Simulation summary

K3Na2AlO4 [P1, No. 1]
functional: DFT-r2SCAN
computed band gap: 3.13 eV

CsLaSe2 [R-3m], (0001) surface
functional: r2SCAN+rVV10
surface energy: 0.48 J/m2

BaCa2Au3 [Cmcm, No. 63]
functional: DFT-PBE
volume: 28.9 Å³/atom

Pt4AuInP(111) [P4/mmm, No. 123]
functional: DFT-r2SCAN
work function: 4.92 eV

B1 ZnO
functional: DFT-r2SCAN
volume: 9.7 Å³/atom
measured: ZnO (P63mc): volume = 11.90 Å³/atom (293 K, diffraction)

MoS2 incorporating 25% WS2 and 10^18.5 tantalum atoms per cm³, grown at 1100 °C with anion share 0 under a hydrogen pressure of 10^−4 bar and subsequently heat-treated at 675 °C
functional: r2SCAN
remark: hydrogen from H2 or its compound with the anion, whichever gives it the lower chemical potential
log10 of the holes per cm³: 18.00
log10 of the solubility per cm³: 20.86
supersaturation: -1.25 eV

YBi2O4I [P4/mmm, No. 123]
functional: r2SCAN+rVV10
volume: 18.2 Å³/atom
measured: volume = 18.14 Å³/atom (diffraction)

TlBi(AsO4)2 [Pm, No. 6]
functional: r2SCAN+rVV10
net moment: 0.00 μB/atom

YSbO4 [I41/a, No. 88]
functional: DFT-r2SCAN
energy of formation: -2.57 eV/atom

Tl3AsS4 [I-43m]
functional: r2SCAN+rVV10
density: 6.20 g/cm³
energy above competing phases: 45 meV/atom
cohesive energy: 3.13 eV/atom
measured: Tl3AsS4 (Pnma): density = 6.2 g/cm³

Cu3PS4 [P63mc, No. 186]
functional: r2SCAN+rVV10
energy of formation: -0.36 eV/atom

Hf8Ni9Sn8O [Imm2, No. 44], no spin
functional: DFT-r2SCAN
density: 10.49 g/cm³
cohesive energy: 5.33 eV/atom
states at Fermi level: 0.293 per eV per atom

Li2ZnCl4 [I4/mmm, No. 139]
functional: TASK
computed excess of the least direct gap over the band gap in TASK: 0.51 eV

rock-salt MgS [Fm-3m, No. 225]
functional: DFT-r2SCAN
energy of formation: -1.68 eV/atom
measured: formation enthalpy = -346 kJ/mol (298.15 K)

EuCo2GeSi [I4mm]
functional: DFT-r2SCAN
remark: the magnetic order is undecided
largest atomic moment: 6.66 μB
magnetisation: 0.00 T
size of the spin polarisation at Fermi level: 0.0 %
lead of parallel spins over the best other order: -1 meV per magnetic atom

Y3ThN4 [R-3m, No. 166]
functional: DFT-PBE
computed band gap: 0.00 eV